When Ti2PtCu [P4/mmm] is calculated with PET-OMat-S (machine-learned potential), the E_f is -0.47 eV/atom. We ran PET-OMat-S (machine-learned potential) on CrTiCN [R3m] (remark: not the ground state) and found that its bulk modulus K is 215 GPa. We ran HSE06@PBE on MgO2 [Pa-3] (+1% biaxial strain in the (110) plane) and found that its computed bandgap energy is 6.50 eV. When MgO2 (Pa-3) is measured, the optical gap is 4.41 eV (nanostructure, UV-Vis absorption). When ordered SnS0.25Se0.25Te0.5 [P2/m] (-3% biaxial strain parallel to (001)) is calculated with DFT-PBE, the longest Sn–neighbour distance in the first coordination sphere is 3.171 Å and the ε⊥ (normal to the (001) plane) is 3.247 %. When cubic BaPbO3 is calculated with DFT (LDA) (remark: doubtful), the density of states N(E) averaged over approximately EF ± 0.2 eV is 0.138 states/eV per atom. When B2NP [P3m1] (+2% uniaxial strain along [0001]) is calculated with DFT-PBEsol, the volume is 8.8 A^3/atom. We ran PET-OMat-S (machine-learned potential) on Hf2Ta3C5 [R-3m] and found that its E_f is -0.81 eV/atom. When KLaZr2O6 [I-42m] (+4.5% biaxial strain parallel to (100)) is calculated with MACE-MPA-0 (machine-learned potential), the E(ε) − E(0) is 42.96 meV/atom and the average in-plane stress (tensile positive) is 9.845 GPa. We ran DFT-r2SCAN on In3As2Sb [I-4m2] (remark: doubtful: it includes the strain energy of another functional's geometry) and found that its E_f is -0.33 eV/atom. When CaLu2FeO6 [R-3] is calculated with DFT-PBEsol, the volume is 11.9 A^3/atom. When RuPt2NiSi4 [Pm] is calculated with DFT-PBE, the total magnetic moment per atom is 0.00 μB/atom. When SnTe [Pnma] is calculated with vdW-DF-cx, the computed bandgap energy is 0.00 eV. When SnTe (phase not stated) is measured, the band gap is 0.3 eV (4 K, approximate). We ran MS2 on RhIr3O8 [Cmmm] (+2% biaxial strain parallel to (001)) and found that its density of states N(E) averaged over approximately EF ± 0.4 eV is 0.476 states/eV per atom. We ran GW (G0W0 from LDA) on ordered CdS0.5Se0.5 [P-4m2] and found that its computed lowest direct band-gap energy E_dir is 1.448 eV. We ran DFT-PBE on Cr3AlB4 [Pmmm] (+1.5% strain applied along the [010] axis) and found that its density of states N(E) averaged over approximately EF ± 0.2 eV is 0.472 states/eV per atom. When Ca2SnTeO6 [C2/m] is calculated with DFT-PBE, the calculated density is 5.087 g/cm³, the average nearest-neighbor distance is 2.156 Å, the a-axis length is 9.976 Å, the b is 5.841 Å, the lattice parameter c is 5.752 Å and the conventional-cell β is 124.6 degrees. When Mn2AuZn [P4/mmm] is calculated with DFT-PBE, the density of states N(E) averaged over approximately EF ± 0.4 eV is 0.658 states/eV per atom and the largest atomic spin magnetic moment is 3.349 μB. We ran DFT-PBEsol on GeTiO4 [P-6m2] (in the GeSiO4 lattice) (remark: doubtful) and found that its average nearest-neighbor distance is 1.667 Å. We ran revTPSS on rock-salt TiN (+2.25% biaxial strain parallel to (001)) and found that its volume is 9.9 A^3/atom. Experiment gives unstrained TiN (Fm-3m) a volume of 9.51 Å³/atom (diffraction). We ran DFT-r2SCAN on Ti2CSi [Pmm2] and found that its density of states N(E) averaged over approximately EF ± 0.2 eV is 0.488 states/eV per atom and its Fermi velocity averaged over the Fermi surface is 2.588 10⁵ m/s. We ran optB88-vdW on Cs2SBrF6 [Fm-3m] and found that its computed bandgap energy is 0.00 eV. We ran DFT (LDA) on MgCdPI [P3m1] (-0.5% biaxial strain parallel to (0001)) and found that its lowest zone-centre optic mode frequency (negative when imaginary) is 30.39 cm-1. When BaH2GeO4 [I-42d] (in the SrH2GeO4 lattice) is calculated with DFT-PBEsol (remark: doubtful), the mh* (harmonic average over directions) is 2.996 m_0. When SrCaPI [P4/mmm] is calculated with DFT-PBEsol, the elastic stiffness constant C33 is 125.8 GPa and the elastic stiffness constant C44 is 15.61 GPa. When Fe2PtCo [I4/mmm] (in the Fe2PtPd lattice) is calculated with DFT-PBE, the density of states N(E) averaged over approximately EF ± 0.2 eV is 1.029 states/eV per atom, the Fermi velocity averaged over the Fermi surface is 3.137 10⁵ m/s, the degree of spin polarisation around EF is -68.64 % and the largest atomic spin magnetic moment is 2.860 μB. We ran DFT (LDA) on GeSb2S4 [R3m] (+4.5% strain applied along the [11-20] axis) and found that its E(ε) − E(0) is 9.740 meV/atom and its σ_uniaxial (tensile > 0) is 3.087 GPa. When Zn2SnHfO6 [R3] is calculated with MACE-MPA-0 (machine-learned potential), the E_f is -2.24 eV/atom. When Pb2TiTaO6 [P4/mmm] is calculated with PBE+rVV10L, the computed bandgap energy is 0.00 eV. We ran DFT (LDA) on Cu [Fm-3m] (uniaxial ε_[111] = +2.4%, ε⊥ = 0) and found that its average nearest-neighbor distance is 2.492 Å, its shortest bond length from Cu to its first coordination sphere is 2.492 Å and its longest Cu–neighbour distance in the first coordination sphere is 2.532 Å. When CsSe2O6 [Fd-3m] is calculated with r2SCAN+D4, the volume is 13.0 A^3/atom. When GeSi13 [R3m] is calculated with Tersoff (force field), the volume is 20.2 A^3/atom. When TaNiGeSi [Pmn2_1] is calculated with WC, the density of states N(E) averaged over approximately EF ± 0.2 eV is 0.674 states/eV per atom.